We ran PBEsol on the (100) face of orthorhombic Cu2NiO3 (space group Pmmn, orthorhombic) (7.9 Å thick) (remark: not the ground state; doubtful) and found that its calculated E_gap is 0.0 eV.

We ran r2SCAN on a Zr substitutional on Hf (site 2 of 2) in hexagonal SrHf3As4 (space group P63/mmc, hexagonal) (1 in every 18 substituted) and found that its DOS within ~0.4 eV of E_F is 0.332 states/eV per atom.

We ran GAM on the (10-10) face of rhombohedral YSc3Ni4 (space group R-3m, rhombohedral) (5.1 Å thick) and found that its workfunction is 3.2 eV.

When the (100) face of tetragonal Rb4OBr2 (space group I4/mmm, tetragonal) (10.8 Å thick) is calculated with r2SCAN, the electron affinity is 1.2 eV.

We ran rVV10 on a nanosheet of orthorhombic MgSnO2 (space group Pmm2, orthorhombic) (2-layer) (remark: doubtful) and found that its ionisation energy is 4.2 eV.

We ran r2SCAN+rVV10 on rhombohedral Te4O9 (space group R-3, rhombohedral) and found that its unit cell dimension a is 9.314 Å. Experimentally, Te4O9 (R-3) has a = 9.32, c = 14.486 Å (single crystal, X-ray diffraction).

We ran PBEsol on S substituting for Se (site 1 of 3) in Cr7Se8 (space group C2/m) (1 in 16) and found that its DOS within ~0.4 eV of E_F is 0.637 states/eV per atom, its spin polarization near the Fermi level is 4.31 %, its net μ_spin per cell is 7.032 Bohr magnetons and its maximum local spin moment is 2.964 Bohr magnetons.

When the (11-20) face of trigonal SrMgAu2Ge2 (space group P-3m1, trigonal) (6.6 Å thick) is calculated with HSE06 (remark: doubtful: it includes the strain energy of another functional's geometry), the surface energy per unit area is 0.9 J/m².

We ran r2SCAN on a Ti substitutional on Mn (5-fold site) in tetragonal Mn3N2 (space group P4/mmm, tetragonal) (1 in every 24 substituted) and found that its DOS within ~0.4 eV of E_F is 0.337 states/eV per atom, its spin polarization near the Fermi level is -7.54 %, its net μ_spin per cell is 3.224 Bohr magnetons and its maximum local spin moment is 3.633 Bohr magnetons.

When a neutral Pt vacancy in Pt3Te8 (space group R-3) (33-atom cell, Te-rich) is calculated with r2SCAN+D3(BJ) (remark: doubtful: it includes the strain energy of another functional's geometry), the formation energy is 0.3 eV.

When tetragonal Mg2AgGaS4 (space group I-42m, tetragonal) is calculated with PBEsol, the compression modulus is 64 GPa.

When a neutral Cd vacancy (site 1 of 2) in Mg2Cd3S5 (space group Imm2) (30-atom cell, from the pure elements) is calculated with r2SCAN, the formation energy is 4.8 eV.

We ran MEAM (force field) on the (0001) face of hexagonal Ir (space group P63/mmc, hexagonal) (6.6 Å thick) and found that its surface energy per unit area is 2.8 J/m².

When a (001) surface slab of SrNi2Ga2 (~9 Å thick, indexed on the ordered crystal's axes, outermost Ni replaced by Pt) is calculated with SG4, the DOS within ~0.2 eV of E_F is 0.557 states/eV per atom.

We ran HSE06 on a neutral Au-on-Pt antisite in PtAu (space group P4/nmm) (36-atom cell, Au-rich) (remark: doubtful: it includes the strain energy of another functional's geometry) and found that its formation energy is 0.1 eV.

When orthorhombic CuBSe2 (space group Pna21, orthorhombic) is calculated with r2SCAN, the V/N is 17 A^3/atom.

We ran HSE06 on a sheet of Ge4SSe2Te (space group Pm) (3 layers) and found that its calculated E_gap is 1.4 eV.

We ran PET-OMat-S (machine-learned potential) on a Cu substitutional on Al (next to 1 C and 3 N) in rhombohedral Al8C3N4 (space group R-3m, rhombohedral) (1 in every 24 substituted) and found that its ΔE_sub is 4.5 eV.

We ran PET-OMat-S (machine-learned potential) on a Ga substitutional on Sn in tetragonal MgTl2SnS4 (space group I-42m, tetragonal) (1 in every 4 substituted) and found that its ΔE_sub is -0.2 eV.

We ran HISS on the (11-20) face of rhombohedral ordered Cd0.25Zn0.75S (space group R3m, rhombohedral) (7.7 Å thick) and found that its calculated E_gap is 3.8 eV. Experimentally, Cd0.25Zn0.75S (alloy, P63mc) has a band gap of 3.2 eV (film, optical absorption).

We ran r2SCAN-L on a neutral Pd vacancy defect (13-fold site) in rhombohedral ordered PdGa0.25Al0.75 (space group R3, rhombohedral) (supercell of 32 atoms) and found that its DOS within ~0.4 eV of E_F is 0.295 states/eV per atom.

We ran LDA on the (110) face of tetragonal Pt (space group I4/mmm, tetragonal) (7.1 Å thick) and found that its workfunction is 6.1 eV. As measured, Pt (Fm-3m) has a work function of 5.67 eV (single crystal, (110) face).

We ran r2SCAN on In4Sb3Se (space group I-42m) and found that its DOS within ~0.4 eV of E_F is 0.290 states/eV per atom.

When the (10-10) face of hexagonal Co5Al (space group P-62m, hexagonal) (7.4 Å thick) is calculated with PBEsol, the workfunction is 4.6 eV.